DFT results

| compound | space group | system | experiment | functional | remark | result |
|---|---|---|---|---|---|---|
| SnSe | - | sheet, +2% biaxial strain in its plane | - | SevenNet-0 (machine-learned potential) | - | elastic strain energy 4.568 meV/atom; avg. in-plane σ_2D (tension > 0) 0.714 N/m |
| orthorhombic Ga4NbSc | F222, No. 22 | - | - | PET-OMAD-S (machine-learned potential) | - | lowest ω_opt(Γ) (< 0 if imaginary) 34.10 cm-1 |
| 1T-SnS2 | - | uniaxially strained by -1% along [1-100] | - | PBE+D3(BJ) | - | volume 22.4 A^3/atom |
| monoclinic ordered Si0.5Ge0.5 | Cm, No. 8 | +1.6% (001) biaxial strain | - | Tersoff (force field) | - | volume 21.8 A^3/atom |
| BiCr2SbO6 | R3 | - | - | PBE+U | - | a-axis lattice constant 5.596 Å; unit cell dimension c 13.89 Å |
| orthorhombic ordered Hf0.5Ti0.5Si2 | Amm2, No. 38 | - | - | DFT-PBE | - | largest Ti–ligand distance in the first coordination shell 2.803 Å |
| anatase (TiO2) | - | -0.75% (001) biaxial strain | - | CHGNet 0.3.0 (machine-learned potential) | - | elastic strain energy 0.904 meV/atom; mean in-plane stress (negative in compression) -1.590 GPa |
| orthorhombic CoTiSi | Pnma, No. 62 | - | - | DFT-PBEsol | - | average DOS within approximately ±0.4 eV of the Fermi level 0.766 states/eV per atom |
| rhombohedral ordered Mg0.5Zn0.5HfO3 | R3, No. 146 | - | - | r²SCAN+rVV10 | - | elastic stiffness constant C33 242.3 GPa; elastic stiffness constant C44 56.70 GPa; VRH Poisson's ratio 0.324; polycrystalline longitudinal sound velocity 5.758 km/s; isotropic aggregate V_S 2.939 km/s; elastic Debye temperature θ_D 435.6 K |
| monoclinic Ni2AuPtSi4 | Pm, No. 6 | - | - | DFT-PBEsol | - | density ρ 9.323 g/cm³; average nearest-neighbour interatomic distance 2.354 Å; a-axis lattice constant 5.442 Å; lattice constant b 3.508 Å; unit cell dimension c 5.801 Å; β (conventional cell) 90.50 ° |
| cubic HGaO2 | P2_13, No. 198 | - | HGaO2 (Pnma): volume 8.19 Å³/atom (diffraction) | DFT (LDA) | doubtful | volume 7.3 A^3/atom |
| monoclinic ordered InTe0.25Se0.25S0.5 | Pm, No. 6 | - | - | PET-OMat-S (machine-learned potential) | doubtful: it relaxed to a cell whose proportions differ from the given one's by over 8% | E_form -0.44 eV/atom |